Crystal & Space group & Case & Theory & Computed smallest valence-to-conduction band gap at the same k-point [eV] & experiment \\
\hline
NaAgB2Se4 & I422 & at 8 GPa & PBE+D3(BJ) & 1.073 & - \\
GeSi$_{3}$ & R3m, no. 160 & under biaxial strain of -1% in the (0001) plane & GW (G0W0@PBE) & 1.925 & - \\
GaAl2N3 & C222 & +3% biaxial strain in the (100) plane, other dimensions held & PBE0@PBE & 4.623 & GaAl2N3 (alloy, P63mc): band gap = 4.87 eV (film, optical transmittance and reflectance) \\
Cd$_{8}$S$_{3}$Se$_{5}$ & C2/m, no. 12 & - & r2SCAN meta-GGA & 0.197 & - \\
Y$_{2}$O$_{3}$ & P-42$_{1}$c, no. 114 & - & DFT (PBE) & 3.544 & Y2O3 (Ia-3): band gap = 5.6 eV (approximate value) \\
KNaH$_{2}$Te$_{2}$ & Pm, no. 6 & [010] axis strained uniaxially by +1.2% & WC & 2.105 & - \\
Li$_{2}$PdH$_{4}$ & I4/mmm, no. 139 & under biaxial strain of +1.5% in the (001) plane & DFT (PBE) & 2.046 & - \\
Rb$_{2}$As$_{3}$ & Fmmm, no. 69 & - & r2SCAN meta-GGA & 0.664 & - \\
CoAl$_{2}$O$_{4}$ & Fd-3m, no. 227 & - & DFT (PBEsol) & 0.892 & CoAl2O4 (Fd-3m): band gap = 3.9 eV (powder, nanostructure, diffuse reflectance) \\
K4Ag2AsBi & Amm2 & +1.5% biaxial strain in the (001) plane & HSE06@PBE & 1.757 & - \\
orthorhombic ZnSiN2 & Pna21 & - & PBE0@PBE & 5.908 & - \\
SnSiO$_{4}$ & C222$_{1}$, no. 20 & under biaxial strain of +2% in the (001) plane, other dimensions fixed & B3LYP & 5.082 & - \\